1. Al4CO4 (aluminum tetraoxycarbide) (space group Cmc2_1, No. 36), (110) slab, 9.6-Å-thick slab: MACE-MPA-0+D3(BJ) (machine-learned potential) surface formation energy 2.2 J m⁻²
2. intermetallic Zr6GaBi (space group Pm-3, No. 200), hafnium-for-zirconium substitution, substitution level 1/24: r2SCAN meta-GGA substitution energy E_sub 0.2 eV
3. magnesium silver gallium selenide Mg2AgGaSe4 (space group I-42m, No. 121), (100) slab, 14.9-Å-thick slab: HSE06 hybrid DFT surface formation energy 0.7 J m⁻²
4. Ta3MoS6Se2 (space group Imm2): DFT-LDA DOS within ~0.4 eV of EF 0.551 states/eV per atom
5. CuO2F2 (space group C2/m, No. 12): rVV10 max. atomic spin moment ms 0.705 μB
6. InGaSeTe (space group P6_3mc, No. 186), sheet, 3 monolayers: PET-MAD-S 1.6+D3(BJ) (machine-learned potential) cleaving energy 0.3 J m⁻²
7. Zr5NO2(110) (space group C2/c, No. 15), 9.8-Å-thick slab: MACE-MPA-0 (machine-learned potential) surface formation energy 1.6 J m⁻²
8. intermetallic MgPd2(100) (space group Pnma, No. 62), 10.9-Å-thick slab: DFT-LDA (remark: doubtful) E_vac − EF 4.5 eV
9. Hf5CuPb3 (space group P63/mcm): r²SCAN+SOC DOS within ~0.4 eV of EF 0.686 states/eV per atom
10. lanthanum zinc silicide LaZnSi (space group I-4m2, No. 119), neutral interstitial lanthanum, pure-element reservoirs, 30-atom supercell: PET-OMAD-S (machine-learned potential) formation energy 1.4 eV
11. cesium sodium aluminum fluoride Cs2NaAlF6 (space group Fm-3m, No. 225), sulfur-for-fluorine substitution, substitution level 1/24: r2SCAN meta-GGA total magnetic moment per cell 1 μB, max. atomic spin moment ms 0.638 μB
12. Ruddlesden-Popper Sr2SnO4 (space group I4/mmm): r2SCAN meta-GGA calculated band-gap energy 3.5 eV; vs observed: Sr2SnO4 (Cmce): optical gap = 4.6 eV (roughly, at an unstated temperature, by optical absorption)